First-principles data

NbO4V [P-4m2, no. 115] by DFT-PBEsol (remark: without LO-TO splitting) => ω_max(Γ) 681 cm-1
ZrS2 [P42/nmc] by DFT (LDA) (remark: without LO-TO splitting) => ω_max(Γ) 381 cm-1; vs expt.: ZrS2 (P-3m1): highest zone-centre phonon 335 cm⁻¹ (Raman at room temperature)
BiSbSe2Te [R3m, no. 160], (0001) plane strained biaxially by +2.4%, remaining dimensions unchanged by PET-OMAD-S+D3(BJ) (machine-learned potential) (remark: without LO-TO splitting) => ω_max(Γ) 174 cm-1; vs expt.: unstrained BiSbSe2Te (R3m): highest zone-centre phonon 186.6 cm⁻¹ (5 K, polarised Raman scattering)
CuW [P4/mmm, no. 123], (001) plane strained biaxially by -3%, remaining dimensions unchanged by PET-OMAD-S (machine-learned potential) (remark: without LO-TO splitting) => ω_max(Γ) 264 cm-1
Cd3MgO6Zn2 [P31m, no. 157], uniaxial ε_[11-20] = +1%, ε⊥ = 0 by DFT-r2SCAN (remark: without LO-TO splitting) => ω_max(Γ) 549 cm-1
D03 triiron silicide by DFT-PBEsol (remark: without LO-TO splitting) => ω_max(Γ) 352 cm-1
jacutingaite-type HgPd2Se3 by PET-OMat-S (machine-learned potential) (remark: without LO-TO splitting) => ω_max(Γ) 234 cm-1
diamond-cubic Ge [Fd-3m] by LAK (remark: without LO-TO splitting) => ω_max(Γ) 296 cm-1; vs expt.: highest zone-centre phonon 301 cm⁻¹ (Raman spectroscopy)
rubidium chloride (RbCl) [P63/mmc, no. 194] by DFT-PBE (remark: without LO-TO splitting) => ω_max(Γ) 120 cm-1; vs expt.: RbCl (Fm-3m): highest zone-centre phonon 118 cm⁻¹ (film, far-infrared transmission)
GeSi3 [P3m1, no. 156], biaxially strained by +1.5% in the (0001) plane by CHGNet 0.3.0 (machine-learned potential) (remark: without LO-TO splitting) => ω_max(Γ) 364 cm-1; vs expt.: Si0.75Ge0.25 (diamond-type random alloy, Fd-3m): highest zone-centre phonon 502 cm⁻¹ (film, 300 K, Raman scattering)
InGa3As2Sb2 [Amm2] by PET-OMat-S (machine-learned potential) (remark: without LO-TO splitting) => ω_max(Γ) 219 cm-1
TiSiN2O [Cc], -1% uniaxial strain along [001] by SevenNet-0 (machine-learned potential) (remark: without LO-TO splitting) => ω_max(Γ) 900 cm-1